Calculated properties

| Compound | Space group | Case | Method | Remark | Result | lab value |
|---|---|---|---|---|---|---|
| MgZnCu | Imma | +3.6% uniaxial strain along [100] | SevenNet-l3i5 (machine-learned potential) | - | E_strained − E_unstrained 4.259 meV/atom; uniaxial stress σ (positive in tension) 2.381 GPa | - |
| MgGeTe3 | Pm, monoclinic | +2.4% biaxial strain in the (001) plane, other dimensions held | rev-vdW-DF2 | - | average nearest-neighbor distance ⟨d_NN⟩ 2.831 Å; shortest Te–neighbor distance in the first coordination shell 2.782 Å; longest Te–X distance (X = first-shell neighbor) 3.249 Å | - |
| FePdCo2 | I4/mmm, tetragonal | -2.4% biaxial strain in the (001) plane | WC | - | magnetic moment 1.6 μB per atom | - |
| CuAu-I ordered In0.5Ga0.5As | P-4m2, tetragonal | +3% uniaxial strain along [110], other dimensions held | PBE+D3(BJ) | - | E_strained − E_unstrained 6.242 meV/atom; uniaxial stress σ (positive in tension) 2.512 GPa | - |
| Pd2Ni6GeSi7 | Pm, monoclinic | -1.5% uniaxial strain along [010] | DFT (PBEsol) | - | density of states within about 0.4 eV of the Fermi energy 0.292 states/eV per atom; uniaxial stress σ (positive in tension) -1.247 GPa | - |
| Ga2GeSiO7 | Cm, monoclinic | - | DFT (PBE) | - | atomic volume 11 Å³ per atom | - |
| RbLiNb2O6 | R32 | on the lattice of KLiNb2O6 | DFT (PBEsol) | - | average electron effective mass 0.47 m₀ | - |
| Cd2OTe | P3m1 | at 2 GPa | DFT (PBE) | - | atomic volume 24 Å³ per atom | - |
| In2ClI | Amm2 | +3.6% biaxial strain in the (001) plane, other dimensions held | LDA (VWN) | - | calculated direct gap E_g,dir 1.329 eV | - |
| NbVO4 | I41md | -1.5% uniaxial strain along [001] | DFT (PBEsol) | - | unit cell dimension a 6.654 Å; c 5.799 Å; density ρ 5.377 g cm⁻³; average nearest-neighbor distance ⟨d_NN⟩ 1.948 Å; shortest V–neighbor distance in the first coordination shell 1.952 Å; longest V–X distance (X = first-shell neighbor) 1.994 Å | - |
| t-ZrO2 | - | at 1.5 GPa | DFT (r2SCAN) | - | atomic volume 11 Å³ per atom | ZrO2 (P42/nmc) at ambient pressure: volume = 11.16 Å³/atom (diffraction) |
| diamond cubic Si | - | - | SevenNet-0 (machine-learned potential) | - | atomic volume 20 Å³ per atom | volume = 20.02 Å³/atom (298 K, diffraction) |
| LaHF | F-43m, cubic | at 12 GPa | DFT (r2SCAN) | without LO-TO splitting | top zone-centre optical mode 1000 1/cm | - |
| ordered PbGe0.5Si2.5 | Cm, monoclinic | - | SCAN | doubtful: it includes the strain energy of another functional's geometry | formation energy 0.3 eV atom⁻¹ | - |
| FeCo2Mn | P4mm | - | revPBE | doubtful: it includes the strain energy of another functional's geometry | formation energy 0.1 eV atom⁻¹ | - |
| ordered Hf0.5Ti0.5Ga2 | Pmmm, orthorhombic | - | DFT (PBE) | - | atomic volume 17 Å³ per atom | - |
| CdS | P63mc | +3.6% shear strain between [11-20] and [1-100] | DFT-LDA | - | average electron effective mass 0.08 m₀ | unstrained CdS (phase not stated): electron mass = 0.2 m_e (isotropic) |
| PdTeSe | P3m1 | - | DFT-LDA | doubtful: it includes the strain energy of another functional's geometry | formation energy -0.3 eV atom⁻¹ | - |
| SnZnO2 | P21/m, monoclinic | - | PBEsol0 | - | calculated band gap E_g 2.4 eV | - |
| MgSnO2 | Imma | +0.5% uniaxial strain along [010] | PBE+D3(BJ) | - | longest O–X distance (X = first-shell neighbor) 2.225 Å; mean transverse normal strain -0.153 % | - |
| ScSbSe2Te | - | sheet, +2% biaxial strain in its plane | WC | doubtful | EA 4.9 eV | - |
| Sc2InAlO6 | R3, rhombohedral | on the lattice of Sc2GaAlO6 | DFT (PBEsol) | - | average electron effective mass 0.53 m₀ | - |
| NaCo3Ge2 | P6/mmm, hexagonal | - | DFT (PBE) | - | atomic volume 15 Å³ per atom | - |
| Cd3SeTe2 | P3m1, trigonal | - | DFT (PBE) | - | formation energy -0.5 eV atom⁻¹ | - |
| Zn3InAlO6 | R3m, rhombohedral | at 3 GPa | DFT (PBEsol) | - | atomic volume 12 Å³ per atom | - |
| LaAl3C3 | P63/mmc, hexagonal | - | DFT (PBEsol) | - | C33 320.8 GPa; C44 127.7 GPa; Hill-averaged Poisson ratio 0.185; isotropic aggregate V_P 8.198 km s⁻¹; polycrystalline shear wave velocity 5.098 km s⁻¹; elastic Debye temperature θ_D 706.0 K | - |
| HfTiSn2S8 | C2/m | +4.5% shear strain between [100] and [010] | HSEsol | - | calculated direct gap E_g,dir 0.809 eV | - |
| In2GaAlN4 | Pm, monoclinic | - | GW (G0W0@PBEsol) | - | calculated direct gap E_g,dir 1.419 eV | - |
| SrAl2SnO6 | I-42m, tetragonal | - | SevenNet-l3i5 (machine-learned potential) | - | formation energy -2.4 eV atom⁻¹ | - |
| Sb2O5 | P21/c, monoclinic | +0.8% biaxial strain in the (100) plane | DFT (PBEsol) | doubtful: this method may have relaxed the cell to another structure than the given one | hole conductivity effective mass (directional harmonic mean) 0.843 m₀ | - |
| Ba2ZrTiO6 | P4/mmm, tetragonal | -1.2% uniaxial strain along [110] | rigid-ion Morse (force field) | - | E_strained − E_unstrained 1.565 meV/atom; uniaxial stress σ (positive in tension) -3.029 GPa | - |
| half-Heusler YNiBi | F-43m | - | DFT (PBEsol) | - | calculated band gap E_g 0.2 eV | - |